In experiments on EuPdIn (Pnma), a = 7.483, b = 4.472, c = 8.535 Å (single crystal, single-crystal X-ray diffraction, on the paper's own axes).
Q: What does PBE+U give for EuPdIn (Pnma)?
A: The lattice constant a is 7.557 Å, the lattice constant b is 4.598 Å and the lattice constant c is 8.611 Å.

Task: estimate the r²SCAN result for Ti5CN4 (I4/m) (+0.8% biaxial strain in the (001) plane).
Answer: lattice constant a 6.793 Å, lattice constant c 4.232 Å, density 5.228 g/cm³, mean distance to the nearest neighbour 2.115 Å, shortest distance from Ti to its first shell of neighbours 2.113 Å and longest distance from Ti to its first shell of neighbours 2.185 Å

Q: What does rev-vdW-DF2 give for WMo3S2Te6 (Imm2) (-1.5% uniaxial strain along [100])?
A: The lattice constant a is 3.384 Å, the lattice constant b is 27.78 Å, the lattice constant c is 5.971 Å, the density is 7.699 g/cm³, the mean distance to the nearest neighbour is 2.619 Å and the shortest distance from S to its first shell of neighbours is 2.431 Å.

When Si3N4 (P31c) is measured, a = 7.8 Å (α, hexagonal) and the density is 3.2 g/cm³ (α, ceramic, hot pressed).
Task: estimate the GGA-PBEsol result for alpha-trisilicon tetranitride (P31c).
Answer: lattice constant a 7.775 Å, lattice constant c 5.636 Å, density 3.158 g/cm³, mean distance to the nearest neighbour 1.732 Å and shortest distance from Si to another atom 1.726 Å

Task: estimate the GGA-PBE result for Nb2AsP (Pc) (-2.25% biaxial strain in the (001) plane).
Answer: lattice constant a 4.715 Å, lattice constant b 4.714 Å, lattice constant c 6.377 Å, density 7.356 g/cm³, mean distance to the nearest neighbour 2.543 Å and shortest distance from As to its first shell of neighbours 2.556 Å

Experiment gives Ba2Bi2O5 (P21/c) a = 7.341, b = 7.579, c = 6.072 Å (synchrotron X-ray and neutron powder diffraction, on the paper's own axes).
Q: What does r²SCAN give for Ba2Bi2O5 (P2_1/c) (+2.4% biaxial strain in the (001) plane)?
A: The lattice constant a is 7.595 Å, the lattice constant b is 7.724 Å, the lattice constant c is 6.014 Å, the density is 7.377 g/cm³, the mean distance to the nearest neighbour is 2.231 Å and the shortest distance from Bi to its first shell of neighbours is 2.084 Å.

As measured, HfSi (Pnma) has a = 6.889, b = 3.772, c = 5.223 Å (diffraction, on the paper's own axes). As measured, unstrained HfSi (FeB type, Pnma) has a density of 10.27 g/cm³.
Q: What does r²SCAN give for FeB-type HfSi (Pnma) (+1% uniaxial strain along [100])?
A: The lattice constant a is 6.930 Å, the lattice constant b is 3.755 Å, the lattice constant c is 5.213 Å, the density is 10.12 g/cm³, the mean distance to the nearest neighbour is 2.572 Å and the shortest distance from Hf to its first shell of neighbours is 2.697 Å.

Task: estimate the GGA-PBEsol result for Cd2SSe (P4/mmm) (-1% biaxial strain in the (001) plane).
Answer: lattice constant a 3.866 Å, lattice constant c 5.570 Å, density 6.698 g/cm³, mean distance to the nearest neighbour 2.734 Å, shortest distance from Cd to its first shell of neighbours 2.734 Å and longest distance from Cd to its first shell of neighbours 2.785 Å

Task: estimate the GGA-PBE result for BaAg2ZrTe4 (Cmm2).
Answer: lattice constant a 8.814 Å, lattice constant b 10.64 Å, lattice constant c 6.108 Å, density 5.537 g/cm³, mean distance to the nearest neighbour 2.848 Å and shortest distance from Te to its first shell of neighbours 2.731 Å

Q: What does GGA-PBE give for NdPrNi12As7 (P-6)?
A: The lattice constant a is 9.392 Å and the lattice constant c is 3.902 Å.

Task: estimate the GGA-PBEsol result for InGa5N6 (Cm) (+3% biaxial strain in the (001) plane).
Answer: lattice constant a 12.31 Å, lattice constant b 3.330 Å, lattice constant c 7.554 Å, density 6.098 g/cm³, mean distance to the nearest neighbour 1.976 Å and shortest distance from N to its first shell of neighbours 1.949 Å

Task: estimate the GGA-PBE result for HfWN2 (P-6).
Answer: lattice constant a 5.253 Å, lattice constant c 5.856 Å, density 13.89 g/cm³, mean distance to the nearest neighbour 2.101 Å, shortest distance from W to its first shell of neighbours 2.017 Å and longest distance from W to its first shell of neighbours 2.156 Å

Q: What does r²SCAN give for Zr5C2N3 (C2/m)?
A: The lattice constant a is 10.38 Å, the lattice constant b is 4.630 Å, the lattice constant c is 7.339 Å, the density is 6.948 g/cm³, the mean distance to the nearest neighbour is 2.299 Å and the β of the conventional cell is 135.0 °.

Q: What does GGA-PBE give for Ta2VC3 (P-3m1)?
A: The lattice constant a is 3.114 Å, the lattice constant c is 7.528 Å, the density is 11.79 g/cm³, the mean distance to the nearest neighbour is 2.178 Å, the shortest distance from Ta to its first shell of neighbours is 2.200 Å and the longest distance from Ta to its first shell of neighbours is 2.237 Å.

Task: estimate the r2SCAN+D3(BJ) result for HfPtSe2Te2 (P2/m) (at 4 GPa).
Answer: lattice constant a 6.176 Å, lattice constant b 3.770 Å, lattice constant c 6.552 Å, density 9.079 g/cm³, mean distance to the nearest neighbour 2.617 Å and shortest distance from Se to its first shell of neighbours 2.554 Å

Q: What does GGA-PBE give for Ba2Ti2Se3Te3 (P-6m2) (at 2 GPa)?
A: The lattice constant a is 7.282 Å, the lattice constant c is 6.169 Å, the density is 5.805 g/cm³, the mean distance to the nearest neighbour is 2.837 Å and the mean distance from the Ti site to its 7 nearest neighbours is 2.691 Å.